Calculated properties

[DFT (PBE)] Ga2CS in #156: mass per unit volume = 4.505 g cm⁻³, lattice parameter along the a axis = 3.537 Å, c = 6.243 Å
[DFT (PBE)] TaTi3Si4 in #47, under biaxial strain of +1.5% in the (001) plane: density of states within about 0.2 eV of the Fermi energy = 0.615 states/eV per atom
[revTPSS] WVC2 in #25, under biaxial strain of +1% in the (001) plane: calculated energy gap = 0.00 eV
[DFT-LDA] RbAgF3 in #221, Cmmm symmetry prior to relaxation: mass per unit volume = 5.389 g cm⁻³, mean NN distance = 2.305 Å, lattice parameter along the a axis = 4.257 Å, minimum nearest-neighbour distance for Ag = 2.128 Å
[DFT-LDA] CoNi3Si8 in #47, under biaxial strain of -1% in the (001) plane (remark: doubtful): density of states within about 0.4 eV of the Fermi energy = 0.212 states/eV per atom
[DFT (PBE)] NiSi2 in Fm-3m: volume per atom = 13.4 Å^3/atom; vs experimental value: volume = 13.17 Å³/atom (diffraction)
[r2SCAN meta-GGA] Hf2N2S in #164: calculated energy gap = 1.19 eV
[PBE+U] Mg2CrBiO6 in #63: formation energy from the elements = -2.28 eV atom⁻¹
[optB88-vdW] CaHfTa2O8 in P2, -2.4% uniaxial strain along [001]: energy relative to the unstrained structure = 4.311 meV/atom, longitudinal stress in uniaxial tension (+) or compression (−) = -4.576 GPa
[r2SCAN meta-GGA] titanium orthosilicate in #216: calculated energy gap = 4.49 eV
[r2SCAN meta-GGA] Ni4B3 in Pnma, -2% biaxial strain in the (001) plane: lattice parameter along the a axis = 11.61 Å, cell length b = 2.920 Å, c = 6.648 Å, mass per unit volume = 7.878 g cm⁻³, mean NN distance = 1.972 Å, shortest bond length from Ni to its first coordination sphere = 1.974 Å; vs experimental value: Ni4B3 (Pnma): a = 11.954, b = 2.982, c = 6.568 Å (diffraction, on the paper's own axes); unstrained Ni4B3 (o-Ni4B3, orthorhombic, Pnma): density = 7.55 g/cm³
[r2SCAN meta-GGA] Cs2ZrF4Cl2 in #123: density of states at the Fermi level = 0.400 states/eV per atom
[mBJ] BaSr2Hf3O9 in #164: hole effective mass (harmonic mean over directions) = 1.507 m₀
[DFT (PBEsol)] Si2CGe in #156: formation energy from the elements = 0.35 eV atom⁻¹
[DFT-LDA] GeSi4C in Imm2, -1% uniaxial strain along [001]: calculated energy gap = 0.00 eV
[r2SCAN meta-GGA] HgIn in R-3m, +2.4% biaxial strain in the (0001) plane (remark: doubtful: the k-mesh, or the interpolation on it, may be too coarse): lattice parameter along the a axis = 3.777 Å, c = 12.70 Å, mass per unit volume = 10.02 g cm⁻³, mean NN distance = 3.038 Å, shortest bond length from Hg to its first coordination sphere = 3.038 Å, longest Hg bond length in the first coordination shell = 3.038 Å; vs experimental value: unstrained HgIn (R-3m): a = 3.572, c = 13.168 Å (diffraction)
[DFT (PBEsol)] YSc7N8 in #10: lattice parameter along the a axis = 5.536 Å, cell length b = 3.195 Å, c = 10.60 Å, mass per unit volume = 4.640 g cm⁻³, mean NN distance = 2.235 Å, conventional unit cell angle β = 100.0 deg
[r2SCAN+SOC] ThSi in P63/mmc, started as NiAs type: formation energy from the elements = -0.44 eV atom⁻¹; vs experimental value: ThSi (Pnma): formation enthalpy = -126 kJ/mol (298 K)
[HSE06@PBE] ordered SrZr0.5Hf0.5O3 in #123, at 16 gigapascals: calculated energy gap = 5.50 eV
[DFT (PBEsol)] Ta3W3N4 in #99: volume per atom = 11.5 Å^3/atom
[DFT (PBEsol)] silica in #139: lattice parameter along the a axis = 8.977 Å, c = 5.255 Å, mass per unit volume = 1.885 g cm⁻³, mean NN distance = 1.610 Å; vs experimental value: SiO2 (amorphous, fused quartz fiber): density = 2.2 g/cm³
[r2SCAN+D3(BJ)] NbReS2Te2 in #31: lattice parameter along the a axis = 3.359 Å, cell length b = 6.063 Å, c = 13.11 Å, mass per unit volume = 7.445 g cm⁻³, mean NN distance = 2.526 Å, shortest bond length from Nb to its first coordination sphere = 2.414 Å
[DFT (PBE)] ordered Ta0.5Nb0.5N in #150 (remark: doubtful: it includes the strain energy of another functional's geometry): formation energy from the elements = -1.28 eV atom⁻¹
[DFT (PBEsol)] GaAl3N4 in Cm, -0.5% biaxial strain in the (001) plane: lattice parameter along the a axis = 11.39 Å, cell length b = 3.115 Å, c = 5.425 Å, mass per unit volume = 4.040 g cm⁻³, mean NN distance = 1.893 Å, shortest bond length from Al to its first coordination sphere = 1.881 Å